First-principles data

We ran r²SCAN on the (105) face of HoRh2Si2 (holmium rhodium silicide) in I4/mmm, tetragonal and found that its E_surf is 1.83 J m-2.
When LiSc3Te4 (lithium scandium telluride) in I4/mmm, tetragonal is calculated with r²SCAN+rVV10, the formation energy is -1.34 eV atom⁻¹.
When the (221) face of A15 trimolybdenum silicide is calculated with r²SCAN+rVV10, the work function φ is 4.26 eV.
We ran r²SCAN on the (111) face of Ca4MgCu intermetallic in F-43m, cubic and found that its E_surf is 0.61 J m-2.
We ran PBEsol on La3Ni4Si4 in Immm and found that its shear elastic modulus is 40 GPa and its E-modulus is 106 GPa.
We ran r²SCAN+rVV10 on a neutral germanium vacancy (V_Ge) in PdGeTe4 in P2/m, monoclinic (Ge-rich) and found that its E_f is 0.79 eV.
We ran r²SCAN on the (331) face of L21 ScCo2Ge and found that its work function φ is 3.57 eV.
We ran RPBE on TiSn2O4 in P42/mbc (compare: mixture) and found that its V_RPBE is 16.55 Å^3/atom and its RPBE formation energy is -1.886 eV atom⁻¹.
When rhombohedral Bi2Te3 in R-3m is calculated with rev-vdW-DF2, the average volume per atom is 34.9 Å^3/atom. Experiment gives it a volume of 33.95 Å³/atom (diffraction).
When Mn3FeGe2 (manganese iron germanide) in Ibam, orthorhombic is calculated with r²SCAN, the D_calc is 6.95 g/cm^3, the E_hull (compound itself excluded from the hull) is 8 meV/atom, the cohesive energy of the solid is 3.85 eV atom⁻¹ and the total DOS at the Fermi energy is 0.70 per eV per atom.
We ran HSE06 on LiCuIn2Te4 in I-4 and found that its average volume per atom is 31.7 Å^3/atom.
When the (02-21) face of Zr2Mn3Ir intermetallic in R-3m, rhombohedral is calculated with r²SCAN, the E_surf is 2.00 J m-2.